Computed values

crystal, space group, system, method, remark, volume [Å³ per atom], measured
WTiSiGe3, Amm2, -, r2SCAN, -, 15.0, -
Ag2Al2Se3Te, C2, -1% biaxial strain in the (001) plane, PBEsol, -, 25.2, -
bismuth antimonide (BiSb), R3m, -, TM, -, 32.1, -
ordered Ti2.5Hf0.5Sb, P-4m2, -, HSE06, -, 18.1, -
LiTaIrAl, F-43m, -, PBEsol, -, 14.2, -
ordered Sr0.5Ca0.5Br, R-3m, -, HSE06, -, 44.1, -
OsGe, P213, -, optB88-vdW, -, 15.5, -
BaRu2BGe2, P4/mmm, -, PBEsol, -, 17.7, -
InScAu2Si2, P-6m2, -, PET-OMAD-S (machine-learned potential), -, 18.0, -
yttrium oxyfluoride (YOF), Pnma, -, LDA, doubtful: it relaxed to a cell whose proportions differ from the given one's by over 8%, 12.3, YOF (R-3m): volume = 13.10 Å³/atom (diffraction)
AuGeTe4, C2/m, -1.2% biaxial strain in the (010) plane, r2SCAN, -, 26.7, -
Rb2Mg2H4ClF, I4/mmm, -, LDA, -, 15.0, -
Ir2AgAuSn8, I4/mmm, -, HSE06, -, 23.1, -
face-centered cubic strontium, -, -, LDA, -, 48.7, volume = 56.32 Å³/atom (diffraction)
Cu3Au-type VPt3, -, -, vdW-DF-cx, -, 14.6, volume = 14.59 Å³/atom (diffraction)
SiS, Cmc21, +2% biaxial strain in the (010) plane, LDA, doubtful: the cell's symmetry or starting geometry may have kept it from a lower structure, 21.1, -